compound & symmetry & case & functional & result & measured \\
\hline
Ti4Mn6AlGe & R-3m, No. 166 & - & r²SCAN & total magnetic moment per atom 0.00 Bohr magnetons per atom & - \\
ZrMoO4 & P21/c, No. 14 & - & r²SCAN & average volume per atom 11.4 A^3/atom & - \\
MgScN & P4/nmm & - & r²SCAN & average volume per atom 15.1 A^3/atom & - \\
Sr2N2S & I41/amd, No. 141 & - & r²SCAN & average volume per atom 20.2 A^3/atom & - \\
Bi2B9S9 & P-1, No. 2 & - & HSE06 & theoretical smallest direct gap 0.69 eV & - \\
RbBa5Nb2Te10 & I422 & (100) surface & r²SCAN & work function φ 3.38 eV & - \\
Cr3W2O15 & I-4, No. 82 & start: HSE06 & derived from G0W0@HSE06 & G0W0 correction to the HSE06 band gap 1.01 eV & - \\
MoMnFe & P4122 & (111) surface & r²SCAN & surface energy per unit area 2.51 J m-2 & - \\
zinc-blende boron nitride & - & - & HSEsol & average volume per atom 5.8 A^3/atom & volume = 5.91 Å³/atom (diffraction) \\
PBrCl4 & P4/nmm, No. 129 & - & r2SCAN+rVV10 & ρ 2.53 g/cm³; energy above the convex hull of competing phases 11 meV/atom; atomisation energy per atom 2.44 eV atom⁻¹ & - \\
SrGaSn5 & Cmc21, No. 36 & - & r²SCAN & ρ 5.73 g/cm³; energy above the convex hull of competing phases 89 meV/atom; atomisation energy per atom 3.18 eV atom⁻¹; total DOS at the Fermi energy 0.38 per eV per atom & - \\
MgNi2Pd5 & P4/mmm, No. 123 & - & r²SCAN & formation energy from the elements -0.21 eV atom⁻¹ & - \\